Calculated properties

Calculations on monoclinic BiO$_{4}$Y [C2/c] with r2SCAN+D3(BJ) yield an energy of formation of -2.26 eV per atom.
Calculations on orthorhombic CsK$_{2}$Lu$_{4}$O$_{2}$P$_{4}$Rb [Amm2] with SCAN+rVV10 (remark: doubtful: it includes the strain energy of another functional's geometry) yield an energy of formation of -1.69 eV per atom.
Calculations on the (110) surface plane of orthorhombic Au$_{2}$BiSr$_{2}$ [Cmmm] (slab thickness = 9.0 Å) with r²SCAN yield a surface energy of 0.84 J/m².
Calculations on Cd substituting for Au (next to 4 Au, 6 Pd and 2 Sc) in Sc2Pd5Au5 [C2/m] (1 in 15) with r2SCAN+SOC yield a density of states within about 0.4 eV of the Fermi level of 0.310 states/eV per atom.
With PBEsol, we obtain for a neutral missing gold atom ($\mathrm{v_{Au}}$) (site 2 of 5) in triclinic Au$_{9}$Mg$_{2}$ [P$\bar{1}$] (33-atom simulation cell) a density of states within about 0.4 eV of the Fermi level of 0.274 states/eV per atom.
Calculations on a neutral Sn interstitial in Nb4B2SnP [P-6m2] (32-atom cell) with r²SCAN yield a density of states within about 0.4 eV of the Fermi level of 0.423 states/eV per atom.
Calculations on Pb substituting for Sn in ZnGa2SnN4 [Pmm2] (1 in 4) with LDA (remark: doubtful: it includes the strain energy of another functional's geometry) yield a substitution energy of 1.92 eV.
With GAM, we obtain for rhombohedral Hf$_{3}$N$_{7}$Ti$_{4}$ [R$\bar{3}$m] (remark: doubtful: it includes the strain energy of another functional's geometry) an energy of formation of -1.00 eV per atom.
With PBEsol, we obtain for the (11$\bar{2}$0) surface plane of rhombohedral CdSe$_{4}$TeZn$_{4}$ [R3m] (slab thickness = 8.2 Å) an ionization potential of 5.50 eV.
With r2SCAN+rVV10, we obtain for Cr substituting for Mn in MnFe3N4 [I-42m] (1 in 4) (remark: doubtful: the cells may be in different spin or electronic states, so their differences needn't come from the stated change) a substitution energy of -1.19 eV.
With r²SCAN, we obtain for the (010) surface plane of monoclinic C$_{2}$NY$_{6}$ [C2/m] (slab thickness = 3.5 Å) a surface energy of 1.15 J/m².
With HSE12s, we obtain for the (010) surface plane of orthorhombic BaCu$_{2}$P$_{4}$ [Fddd] (slab thickness = 12.6 Å) a work function of 3.66 eV.
Calculations on a neutral As-on-Al antisite (site 1 of 2) in In3Ga2Al2As7 [P1] (28-atom cell) with r²SCAN yield a mean outward shift of the defect site's first shell of neighbours of 0.134 Å and a largest shift of a host atom of 0.149 Å.
Calculations on the (001) surface plane of beta-Mn-type Ag$_{2}$Pd$_{3}$S (slab thickness = 7.2 Å) with r²SCAN yield a computed band gap of 0.00 eV. As measured, bulk Ag2Pd3S (phase not stated) has a band gap of 0 eV (a metal, no gap).
Calculations on the (001) surface plane of tetragonal Br$_{7}$Mn$_{2}$Rb$_{3}$ [I4/mmm] (slab thickness = 13.6 Å) with r²SCAN (remark: not the ground state) yield an ionization potential of 4.63 eV.
Calculations on antimony at the phosphorus position ($\mathrm{Sb_{P}}$) in wurtzite BP (1 in every 36 substituted) with CAM-B3LYP+SOC yield a computed widest gap near the Fermi level of 4.553 eV and a computed gap between filled and empty levels of 4.553 eV. As measured, undoped BP (F-43m) has a band gap of 2.0 eV (300 K).